Calculated properties

When the Fe-Ni-Rh compound FeNi7Rh2 in P-1, No. 2 is calculated with r2SCAN meta-GGA, the net spin moment is 0.99 μ_B/atom.

When AsBa2CaO6 in Fm-3m, No. 225 is calculated with r2SCAN meta-GGA, the net spin moment is 0.10 μ_B/atom.

When Mg14ZnFeO16 (magnesium zinc iron oxide) in P4/mmm, No. 123 is calculated with r2SCAN+U, the net spin moment is 0.00 μ_B/atom.

We ran r2SCAN meta-GGA on Zr2TiPdN (zirconium titanium palladium nitride) in P4/mmm, No. 123 and found that its net spin moment is 0.17 μ_B/atom.

When FrCoAmS3 (francium cobalt americium sulfide) in Cmcm, No. 63 is calculated with r2SCAN+rVV10, the net spin moment is 0.00 μ_B/atom.

We ran r2SCAN meta-GGA on La6Co3Bi in P21/m and found that its net spin moment is 0.00 μ_B/atom.

When the Ir-Pd-Pt compound IrPdPt2 in P4/mmm, No. 123 is calculated with r2SCAN meta-GGA, the net spin moment is 0.20 μ_B/atom.

We ran r2SCAN meta-GGA on the Ti-V-Zn compound Ti2VZn in P4/mmm, No. 123 and found that its net spin moment is 0.00 μ_B/atom.

We ran r2SCAN meta-GGA on Ba2PuHfN4 (barium plutonium hafnium nitride) in P4mm, No. 99 and found that its net spin moment is 0.50 μ_B/atom.

We ran r2SCAN+U on NiTa2Te2O10 in P-1 and found that its net spin moment is 0.00 μ_B/atom.

When Cs2AgF4 (cesium silver fluoride) in I4/mmm, No. 139 is calculated with r2SCAN meta-GGA, the net spin moment is 0.14 μ_B/atom. When Cs2AgF4 (Cmce) is measured, the saturation moment per atom is 0.1286 μB (saturation magnetization).

When K2TlCuCl5 in P4/mmm is calculated with r2SCAN+U+rVV10, the net spin moment is 0.00 μ_B/atom.

When the Ni-In-Al compound Ni15InAl4 in P4/mmm, No. 123 is calculated with r2SCAN meta-GGA, the net spin moment is 0.22 μ_B/atom.

When RbNaNpF6 in P-31c is calculated with r2SCAN meta-GGA, the net spin moment is 0.00 μ_B/atom.

When the Fe-Rh-Al compound Fe2RhAl4 in P2/m, No. 10 is calculated with r2SCAN meta-GGA, the net spin moment is 0.00 μ_B/atom.

We ran r2SCAN+U+rVV10 on CuZrI6 in C2 and found that its net spin moment is 0.00 μ_B/atom.